Simulation summary

fluorite-type PtSn2 (space group Fm-3m), -1% biaxial strain in the (111) plane
functional: GGA-PBEsol
volume: 22.3 Å³ per atom
observed: unstrained PtSn2 (Fm-3m): volume 22.19 Å³/atom (diffraction)

tetragonal Ti4Ru3In (space group P4/mmm)
functional: PET-OMat-S (machine-learned potential)
volume: 15.7 Å³ per atom

monoclinic ordered BeZnTe1.5Se0.5 (space group Pm)
functional: GGA-PBEsol
volume: 23.4 Å³ per atom

BaLaAg2Sb2 (space group P-3m1)
functional: WC
volume: 28.4 Å³ per atom

V2Ag3 (space group I4/mmm)
functional: MACE-MPA-0 (machine-learned potential)
volume: 16.2 Å³ per atom

tetragonal Ga4As2BiP (space group I-4), under biaxial strain of +1.6% in the (110) plane
functional: vdW-DF2
volume: 28.2 Å³ per atom

rhombohedral LiScAlBiO6 (space group R3), uniaxial strain ∥ [1-100]: +3%
functional: GGA-PBEsol
volume: 11.1 Å³ per atom

Sn2SSeTe2 (space group P3m1)
functional: LDA
volume: 25.5 Å³ per atom

rhombohedral zinc silicon nitride (ZnSiN2) (space group R3m), at 5 GPa
functional: SevenNet-l3i5+D3(BJ) (machine-learned potential)
volume: 10.2 Å³ per atom

tetragonal TaAsO5 (space group P4/nmm)
functional: HSE
volume: 12.8 Å³ per atom

trigonal B4NP2Sb (space group P3m1)
functional: GGA-PBEsol
volume: 11.7 Å³ per atom

orthorhombic ordered Mg0.25Cd0.5Zn0.25Te (space group Pmm2)
functional: r2SCAN+D3(BJ)
volume: 32.5 Å³ per atom

rhombohedral MgBe4S2Se3 (space group R3m)
functional: r²SCAN
volume: 17.7 Å³ per atom

rhombohedral LaZnPO (space group R-3m), uniaxial strain ∥ [11-20]: -3%
functional: GGA-PBEsol
volume: 17.7 Å³ per atom

tetragonal SnPb2CGe2 (space group I-4m2)
functional: SevenNet-0 (machine-learned potential)
remark: doubtful: it relaxed to a cell whose proportions differ from the given one's by over 8%
volume: 27.1 Å³ per atom

rhombohedral ordered In0.6Al0.4P0.4Sb0.6 (space group R3m)
functional: HSE
volume: 28.8 Å³ per atom